LDA run on AsBiCaSn2 in P3m1, #156 finished: volume = 29.2 Å^3/atom
MACE-MPA-0 (machine-learned potential) run on Pb2SnSe3 (lead tin selenide) in Pmmm, #47 finished: volume = 26.2 Å^3/atom
HSE06 run on PtSe2Te2Ti in P-3m1, #164 finished: maximum site-projected spin moment = 0.194 Bohr magnetons
r²SCAN run on PtTl4 in Im-3m, at 4 GPa finished: near-Fermi-level density of states (DOS, window half-width ≈ 0.2 eV) = 0.549 states/eV per atom
LDA run on YGa3 intermetallic in Pm-3m, #221 finished: volume = 18.0 Å^3/atom
MACE-MPA-0 (machine-learned potential) run on ZrWTe8 (zirconium tungsten telluride) in P422, #89 finished: B0 = 38 GPa
GFN1-xTB (tight binding) run on AlAs3B5N3 in C2, #5 finished: calculated Eg = 1.08 eV
r²SCAN run on Pb2HfTiO6 (lead hafnium titanium oxide) in P4/mmm, #123, Pmmm initial structure finished: ΔE (vs. P4/mmm phase) = 0.00 meV atom⁻¹
r²SCAN run on Al2I2P2Zn in C2, #5, ordered, space group C2, 50% unlike pairs finished: calculated Eg = 1.33 eV
PBE run on Co5Ge3Ni2Si in P-6m2, #187 (remark: doubtful: it includes the strain energy of another functional's geometry) finished: enthalpy of formation = -0.12 eV/atom
r2SCAN+rVV10 run on NbWS2Se2 in P3m1 (remark: doubtful: it includes the strain energy of another functional's geometry) finished: enthalpy of formation = -0.93 eV/atom
revPBE run on Ni2AuSb (nickel gold antimonide) in Fm-3m, #225 finished: volume = 15.2 Å^3/atom
PBE run on TaVS5 (tantalum vanadium sulfide) in I4mm, #107, at 0.5 GPa finished: near-Fermi-level density of states (DOS, window half-width ≈ 0.2 eV) = 0.590 states/eV per atom
PBEsol run on ScInSiGeO7 in P1, +2.4% biaxial strain in the (001) plane finished: longest In–neighbour distance in the first coordination sphere = 2.356 angstrom, out-of-plane strain ε⊥ for the (001) orientation = -2.358 %
PET-OMat-S (machine-learned potential) run on L12 Fe3Ga, -1.6% uniaxial strain parallel to [001] finished: frequency of the lowest Γ-point optical mode (negative values denote imaginary frequencies) = 178.9 cm^-1
PBE run on ordered Mg0.5Zn0.5O in Pm, #6 finished: volume = 9.9 Å^3/atom
PBE run on TiTaCV in R3m finished: enthalpy of formation = -0.31 eV/atom
RPBE+D3 run on GeSSe in P3m1, -0.8% biaxial strain in the (0001) plane (remark: doubtful: so small a gap may close between the k-points) finished: calculated Eg = 0.06 eV
GW (G₀W₀@LDA) run on NaI in Fm-3m, +1.6% biaxial strain in the (110) plane finished: calculated Eg = 5.55 eV; vs experiment: unstrained NaI (Fm-3m): band gap 5.9 eV (at an uncertain temperature)
PET-OMat-S (machine-learned potential) run on Zn6SnSe7 (zinc tin selenide) in I4/mmm, #139 finished: volume = 20.7 Å^3/atom
PBEsol run on beta-manganese dioxide (remark: not the ground state) finished: net spin moment = 0.99 μB/atom
WC run on MgZrRuIn intermetallic in P4mm, #99 finished: near-Fermi-level density of states (DOS, window half-width ≈ 0.2 eV) = 0.518 states/eV per atom, average vF = 4.154 10⁵ m/s
MACE-MPA-0 (machine-learned potential) run on RhCo intermetallic in P4/mmm, #123 finished: volume = 12.8 Å^3/atom
PBEsol run on wurtzite ZnTe in P63mc finished: B0 = 50 GPa; vs experiment: ZnTe (cubic ZnS type, F-43m): bulk modulus 51 GPa (mean cation polyhedral modulus, equals crystal's by symmetry)